Within r2SCAN meta-GGA, monoclinic RbKSiO3 (space group P21, monoclinic) is found to have a ΔE_f of -2.50 eV per atom. monoclinic NbTe4Br (space group C2/c, monoclinic) was studied in r2SCAN+D4, where its ΔE_f equals -0.45 eV per atom. Within r2SCAN meta-GGA, orthorhombic TlAgHfTe3 (space group Cmcm, orthorhombic) is found to have a ΔE_f of -0.60 eV per atom. cubic Ca3YbS4 (space group Pm-3m, cubic) was studied in r2SCAN meta-GGA, where its ΔE_f equals -2.45 eV per atom. Within r2SCAN+rVV10, triclinic SbI3Cl8 (space group P-1, triclinic) is found to have a ΔE_f of -0.60 eV per atom. tetragonal MnFeAl2 (space group P4/mmm, tetragonal) was studied in r2SCAN meta-GGA, where its ΔE_f equals -0.28 eV per atom. Within r2SCAN meta-GGA, tetragonal strontium peroxide (space group I4/mmm, tetragonal) is found to have a ΔE_f of -2.09 eV per atom. In experiments on it, the formation enthalpy is -153.6 kcal/mol (298 K). Within r2SCAN+rVV10, monoclinic La3Ge2Cl3 (space group C2/m, monoclinic) is found to have a ΔE_f of -1.89 eV per atom. Within r2SCAN+rVV10, orthorhombic TaPdTe5 (space group Cmcm, orthorhombic) is found to have a ΔE_f of -0.36 eV per atom. Within r2SCAN+rVV10, V7CrB8P4 (space group P-6m2) is found to have a ΔE_f of -0.81 eV per atom. Within r2SCAN meta-GGA, tetragonal ZnSiSb2 (space group I-42d, tetragonal) is found to have a ΔE_f of -0.03 eV per atom. Sr(ClO2)2 (space group Cm) was studied in r2SCAN meta-GGA, where its ΔE_f equals -0.84 eV per atom. Ca3AsCl3 (space group Pm-3m) was studied in r2SCAN+rVV10, where its ΔE_f equals -2.36 eV per atom. SmThN2Br (space group P2/m) was studied in r2SCAN meta-GGA, where its ΔE_f equals -2.04 eV per atom. Within r2SCAN+rVV10, RhIrI4Cl2 (space group C2) is found to have a ΔE_f of -0.45 eV per atom. rhombohedral ErOCl (space group R-3m, rhombohedral) was studied in r2SCAN+rVV10, where its ΔE_f equals -3.57 eV per atom. As measured, ErOCl (R-3m) has a formation enthalpy of -1003 kJ/mol, or -3.464 eV/atom (powder, 298 K, oxide melt drop solution calorimetry).